When MgGeN2 in P3m1 (at 4 GPa) is calculated with PBEsol, the V/N is 11.7 Å3/atom. When tetragonal BiVO4 in I-4m2 (at p = 5 GPa) is calculated with TPSS, the V/N is 14.0 Å3/atom. As measured, BiVO4 (Pbcn) at ambient pressure has a volume of 13.44 Å³/atom (diffraction). When SrAg2 in Fd-3m is calculated with MACE-MPA-0 (machine-learned potential), the V/N is 25.2 Å3/atom. When SrAg2 (Imma) is measured, the volume is 25.57 Å³/atom (diffraction). We ran SevenNet-l3i5 (machine-learned potential) on monoclinic ordered LiTa0.5Nb0.5O3 in C2 and found that its V/N is 12.7 Å3/atom. We ran PBEsol on stannite-type CuZn2GaS4 (uniaxial [001] strain of -1%) and found that its V/N is 18.7 Å3/atom. Experimentally, unstrained CuZn2GaS4 (I-42m) has a volume of 19.03 Å³/atom (299 K, diffraction). When rhombohedral ordered MnTe0.5Se0.5 in R-3m is calculated with MACE-MPA-0 (machine-learned potential), the V/N is 22.0 Å3/atom. When zinc-blende GaSb in F-43m is calculated with PBE+D3(BJ), the V/N is 29.2 Å3/atom. When hexagonal ordered Pd2Si0.5Ge0.5 in P-6m2 (at p = 9 GPa) is calculated with MACE-MPA-0 (machine-learned potential), the V/N is 14.2 Å3/atom. We ran r2SCAN on CoPt2NiSi2 in R3m (at 3 GPa) and found that its V/N is 14.0 Å3/atom. We ran PBE+U on monoclinic CsFe4O5F in C2/m and found that its V/N is 13.0 Å3/atom. We ran LAK on Ge3S2Se in I4/mmm and found that its V/N is 22.1 Å3/atom. We ran r2SCAN+rVV10 on Hf2ZrTiS8 in P2/m and found that its V/N is 21.8 Å3/atom.